DFT results

When orthorhombic LaTaTe4 (Cmc21, no. 36) is calculated with hybrid DFT (HSE06), the calculated bandgap energy is 0.00 eV.
When tetragonal KNaCd2As2 (P4mm, no. 99) is calculated with HISS+SOC, the calculated bandgap energy is 0.68 eV.
When tetragonal NaAcPb2Se4 (I4/mmm, no. 139) is calculated with hybrid DFT (HSE06), the calculated bandgap energy is 1.37 eV.
When orthorhombic MgZnO2 (Cmmm, no. 65) (-1.5% biaxial strain in the (001) plane) is calculated with WC, the calculated bandgap energy is 1.95 eV. Experiment gives MgZnO2 (alloy, P63mc) a band gap of 4.5 eV (film).
When Rb2SnBrCl3I2 (Fmm2) is calculated with DSH, the calculated bandgap energy is 3.84 eV.
We ran hybrid DFT (HSE06) on tetragonal Cu4TiTe4 (I-42m, no. 121) and found that its calculated bandgap energy is 1.57 eV.
When ThOsH6 (R-3m) (at 2 GPa) is calculated with hybrid DFT (HSE06), the calculated bandgap energy is 3.20 eV.
We ran HISS on tetragonal Ag2MnSnSe4 (I-42m, no. 121) (on the lattice of Ag2CdSnSe4) and found that its calculated bandgap energy is 1.26 eV.
When Tl2CdZnF6 (P4/mmm) (-1.2% biaxial strain in the (001) plane) is calculated with DFT (r2SCAN), the calculated bandgap energy is 4.12 eV.
We ran WC on MgZnPbSnS4 (P2/m) (+2.4% uniaxial strain along [010]) and found that its calculated bandgap energy is 0.00 eV.
When tetragonal PbTiO3 (P4mm) (+1.2% shear strain between [100] and [001]) is calculated with GLLB-SC, the calculated bandgap energy is 3.20 eV.
When ZnGa2SiAs4 (I-42m) (-2% biaxial strain in the (100) plane) is calculated with DFT-PBEsol, the calculated bandgap energy is 0.86 eV.